Computed values

With DFT-r2SCAN, we obtain for cubic PtAg2 [Fm-3m] (remark: doubtful: differences from other cells or methods may come from unequal k-meshes, smearings or other settings) a GH of 5.42 GPa, a Hill-averaged Young's modulus of 15.99 GPa, an elastic stiffness constant C11 of 111.3 GPa, an elastic stiffness constant C12 of 102.7 GPa and an elastic stiffness constant C44 of 6.34 GPa.
With MACE-MPA-0 (machine-learned potential), we obtain for ScCu4In3O8 [C2/m] a GH of 33.57 GPa, a Hill-averaged Young's modulus of 91.67 GPa, a ν_VRH of 0.365, a longitudinal acoustic velocity (polycrystalline average) of 5.270 km s⁻¹, a shear sound speed (polycrystalline) of 2.429 km s⁻¹ and a Debye temperature from elastic constants of 337.4 K.
Calculations on orthorhombic In3Al2N2Sb3 [Imm2] with PET-OMAD-S (machine-learned potential) yield a GH of 16.90 GPa, a Hill-averaged Young's modulus of 47.10 GPa, a ν_VRH of 0.393, a longitudinal acoustic velocity (polycrystalline average) of 4.074 km s⁻¹, a shear sound speed (polycrystalline) of 1.709 km s⁻¹ and a Debye temperature from elastic constants of 203.2 K.
Calculations on fcc Al with PET-OMat-S (machine-learned potential) yield a GH of 26.71 GPa, a Hill-averaged Young's modulus of 71.72 GPa, an elastic stiffness constant C11 of 104.4 GPa, an elastic stiffness constant C12 of 61.81 GPa and an elastic stiffness constant C44 of 31.09 GPa. As measured, it has a shear modulus of 25 GPa, a Young's modulus of 71 GPa (350 K), a C11 of 108.2 GPa (fcc), a C12 of 62 GPa (fcc, single crystal, 298 K) and a C44 of 28 GPa (fcc, single crystal, 298 K).
Calculations on trigonal Hg2Cd2S3Se [P3m1] with PET-OMAD-S (machine-learned potential) yield a GH of 14.60 GPa, a Hill-averaged Young's modulus of 40.32 GPa, an elastic stiffness constant C11 of 77.07 GPa, an elastic stiffness constant C12 of 49.37 GPa, an elastic stiffness constant C13 of 41.28 GPa and an elastic stiffness constant C33 of 89.25 GPa.
With MACE-MPA-0 (machine-learned potential), we obtain for monoclinic Ga2Al2AsSb3 [Pm] a GH of 26.72 GPa, a Hill-averaged Young's modulus of 68.64 GPa, a ν_VRH of 0.284, an empirically predicted hardness HV of 4.035 GPa, a longitudinal acoustic velocity (polycrystalline average) of 4.371 km s⁻¹ and a shear sound speed (polycrystalline) of 2.399 km s⁻¹.
With PET-OMAD-S (machine-learned potential), we obtain for monoclinic HfTaTi2Si4 [Pm] a GH of 100.4 GPa and a Hill-averaged Young's modulus of 248.5 GPa.
With r2SCAN+SOC, we obtain for α-cristobalite GeO2 [P41212] a GH of 25.80 GPa, a Hill-averaged Young's modulus of 54.54 GPa, an elastic stiffness constant C11 of 49.10 GPa, an elastic stiffness constant C12 of 2.36 GPa and an elastic stiffness constant C13 of 9.65 GPa. Experiment gives GeO2 (amorphous, vitreous) a shear modulus of 18.1 GPa (298 K) and a Young's modulus of 43.3 GPa (298 K).
Calculations on NaCl-type TlI with PET-MAD-S 1.6 (machine-learned potential) yield a GH of 5.02 GPa, a Hill-averaged Young's modulus of 13.59 GPa, an elastic stiffness constant C11 of 38.38 GPa, an elastic stiffness constant C12 of 3.88 GPa and an elastic stiffness constant C44 of 1.44 GPa.
Calculations on trigonal Mo2Se3Te [P-3m1] with PET-OMat-S+D3(BJ) (machine-learned potential) yield a GH of 32.35 GPa, a Hill-averaged Young's modulus of 80.58 GPa, a highest Γ-point phonon frequency of the simulation cell of 343.0 cm-1, a ΔE relative to the P3m1 ordered structure (6% unlike pairs) of 1.895 meV per atom and a ν_VRH of 0.245.
With PET-OMat-S (machine-learned potential), we obtain for cubic AlSb [F-43m] a GH of 28.23 GPa, a Hill-averaged Young's modulus of 71.11 GPa and an energy relative to wurtzite of -3.62 meV per atom. As measured, it has a shear modulus of 31.9 GPa and a Young's modulus of 83 GPa (polycrystal, 298 K).
Calculations on Al3PAsSb [Imm2] (on the lattice of Ga3PAsSb) with DFT-PBEsol yield a GH of 36.37 GPa, a Hill-averaged Young's modulus of 93.82 GPa, a ν_VRH of 0.290, a longitudinal acoustic velocity (polycrystalline average) of 5.826 km s⁻¹ and a shear sound speed (polycrystalline) of 3.170 km s⁻¹.
Calculations on orthorhombic Mg2HgZnO4 [Amm2] with MACE-MPA-0 (machine-learned potential) yield a GH of 26.76 GPa, a Hill-averaged Young's modulus of 73.20 GPa, a ν_VRH of 0.368, a longitudinal acoustic velocity (polycrystalline average) of 4.824 km s⁻¹, a shear sound speed (polycrystalline) of 2.206 km s⁻¹ and a Debye temperature from elastic constants of 305.0 K.
Calculations on monoclinic In2Ga2AsPSb2 [Pm] with PET-OMat-S+D3(BJ) (machine-learned potential) yield a GH of 25.16 GPa, a Hill-averaged Young's modulus of 65.07 GPa, a ν_VRH of 0.293, an empirically predicted hardness HV of 3.799 GPa, a longitudinal acoustic velocity (polycrystalline average) of 4.015 km s⁻¹ and a shear sound speed (polycrystalline) of 2.172 km s⁻¹.
Calculations on tetragonal Zn4GeSiO8 [I-4] with MACE-MPA-0+D3(BJ) (machine-learned potential) yield a GH of 38.37 GPa, a Hill-averaged Young's modulus of 104.4 GPa, an elastic stiffness constant C11 of 148.2 GPa, an elastic stiffness constant C12 of 107.8 GPa, an elastic stiffness constant C13 of 111.5 GPa and an elastic stiffness constant C33 of 168.7 GPa.
Calculations on rhombohedral YSc2AlN4 [R-3m] with DFT-PBEsol yield a GH of 133.6 GPa, a Hill-averaged Young's modulus of 329.3 GPa, an elastic stiffness constant C11 of 383.3 GPa, an elastic stiffness constant C12 of 127.1 GPa, an elastic stiffness constant C13 of 98.16 GPa and an elastic stiffness constant C33 of 433.6 GPa.
With PET-MAD-S 1.6 (machine-learned potential), we obtain for rhombohedral Ti5C2N3 [R-3m] a GH of 171.1 GPa, a Hill-averaged Young's modulus of 420.8 GPa, an elastic stiffness constant C11 of 480.7 GPa, an elastic stiffness constant C12 of 144.6 GPa, an elastic stiffness constant C13 of 157.8 GPa and an elastic stiffness constant C33 of 451.9 GPa. In the lab, TiC0.40N0.60 (rocksalt (B1), Fm-3m) shows a shear modulus of 200 GPa (ceramic, 300 K, surface Brillouin scattering) and a Young's modulus of 473 GPa (ceramic, 296 K, surface Brillouin scattering).
Calculations on Hg3S2Te [P3m1] with Stillinger-Weber (force field) yield a GH of 17.56 GPa, a Hill-averaged Young's modulus of 47.69 GPa, an elastic stiffness constant C11 of 77.14 GPa, an elastic stiffness constant C12 of 43.34 GPa, an elastic stiffness constant C13 of 43.02 GPa and an elastic stiffness constant C33 of 90.27 GPa.
With DFT-PBE, we obtain for cubic PbZrO3 [Pm-3m] (Pmmm initial structure) a GH of 77.60 GPa, a Hill-averaged Young's modulus of 199.7 GPa, a relative total energy (I4/m phase taken as zero) of 12.92 meV per atom, a ν_VRH of 0.287 and a longitudinal acoustic velocity (polycrystalline average) of 5.753 km s⁻¹.
With Stillinger-Weber (force field), we obtain for orthorhombic Hg5S2Se2Te [C222] a GH of 19.31 GPa, a Hill-averaged Young's modulus of 51.89 GPa, a highest Γ-point phonon frequency of the simulation cell of 338.2 cm-1, a ΔE relative to the Imm2 ordered structure (29% unlike pairs) of 0.769 meV per atom, a ν_VRH of 0.344 and a longitudinal acoustic velocity (polycrystalline average) of 3.172 km s⁻¹.
Calculations on orthorhombic B3P2Sb [Imm2] with DFT-PBE yield a GH of 127.2 GPa, a Hill-averaged Young's modulus of 291.1 GPa, a ν_VRH of 0.145, an empirically predicted hardness HV of 19.20 GPa and a longitudinal acoustic velocity (polycrystalline average) of 8.360 km s⁻¹.
With PET-MAD-S 1.6 (machine-learned potential), we obtain for orthorhombic CdHg3S3Se [Amm2] a GH of 13.00 GPa, a Hill-averaged Young's modulus of 36.01 GPa, a ν_VRH of 0.386, a longitudinal acoustic velocity (polycrystalline average) of 3.183 km s⁻¹, a shear sound speed (polycrystalline) of 1.374 km s⁻¹ and a Debye temperature from elastic constants of 154.4 K.
Calculations on IrCo2NiSi4 [Pm] with MACE-MPA-0 (machine-learned potential) (remark: doubtful: it relaxed to a cell whose proportions differ from the given one's by over 8%) yield a GH of 77.61 GPa and a Hill-averaged Young's modulus of 203.6 GPa.
With PET-OMat-S (machine-learned potential), we obtain for tetragonal Ba2La2MnO6 [I4/mmm] a GH of 50.30 GPa, a Hill-averaged Young's modulus of 123.6 GPa, an elastic stiffness constant C11 of 158.4 GPa, an elastic stiffness constant C12 of 35.05 GPa, an elastic stiffness constant C13 of 47.76 GPa and an elastic stiffness constant C33 of 110.5 GPa.
With MACE-MPA-0 (machine-learned potential), we obtain for cubic Ni2AuPb [Fm-3m] a GH of 16.67 GPa, a Hill-averaged Young's modulus of 47.76 GPa, an elastic stiffness constant C11 of 121.8 GPa, an elastic stiffness constant C12 of 116.0 GPa, an elastic stiffness constant C44 of 42.60 GPa and a ν_VRH of 0.432.
Calculations on orthorhombic Ge7C [Amm2] with PET-MAD-S 1.6 (machine-learned potential) yield a GH of 41.55 GPa, a Hill-averaged Young's modulus of 104.2 GPa, a ν_VRH of 0.255, an empirically predicted hardness HV of 6.274 GPa, a longitudinal acoustic velocity (polycrystalline average) of 4.949 km s⁻¹ and a shear sound speed (polycrystalline) of 2.840 km s⁻¹.
With PET-OMat-S (machine-learned potential), we obtain for Ni4NbGe3 [Pm] a GH of 32.93 GPa and a Hill-averaged Young's modulus of 91.72 GPa.
With PET-OMat-S (machine-learned potential), we obtain for PbFe2SnO6 [P4/mmm] a GH of 55.07 GPa, a Hill-averaged Young's modulus of 146.2 GPa, an elastic stiffness constant C11 of 176.6 GPa, an elastic stiffness constant C12 of 123.9 GPa, an elastic stiffness constant C13 of 114.0 GPa and an elastic stiffness constant C33 of 217.4 GPa.
Calculations on cubic SnOS [P2_13] with DFT-r2SCAN yield a GH of 21.45 GPa, a Hill-averaged Young's modulus of 60.58 GPa, an elastic stiffness constant C11 of 142.6 GPa, an elastic stiffness constant C12 of 100.7 GPa and an elastic stiffness constant C44 of 21.79 GPa.
With Stillinger-Weber (force field), we obtain for tetragonal Hg4ZnTe5 [I-4m2] a GH of 15.21 GPa, a Hill-averaged Young's modulus of 40.95 GPa, an elastic stiffness constant C11 of 68.69 GPa, an elastic stiffness constant C12 of 29.17 GPa, an elastic stiffness constant C13 of 35.94 GPa and an elastic stiffness constant C33 of 59.33 GPa.
Calculations on monoclinic Cs3KAg2As2 [Pm] with DFT-PBE yield a GH of 5.78 GPa, a Hill-averaged Young's modulus of 15.41 GPa, a ν_VRH of 0.333, a longitudinal acoustic velocity (polycrystalline average) of 2.258 km s⁻¹ and a shear sound speed (polycrystalline) of 1.130 km s⁻¹.
Calculations on pyrite-type SnO2 with rigid-ion Morse (force field) yield a GH of 129.2 GPa, a Hill-averaged Young's modulus of 326.4 GPa, an elastic stiffness constant C11 of 417.8 GPa, an elastic stiffness constant C12 of 136.1 GPa, an elastic stiffness constant C44 of 121.9 GPa and a ν_VRH of 0.263. As measured, SnO2 (P42/mnm) has a Young's modulus of 233 GPa and a Poisson's ratio of 0.29 (single crystal, Voigt-Reuss-Hill average of ultrasonic elastic constants). As measured, SnO2 (cassiterite (rutile structure), P42/mnm) has a shear modulus of 101.8 GPa (298 K, isotropic average).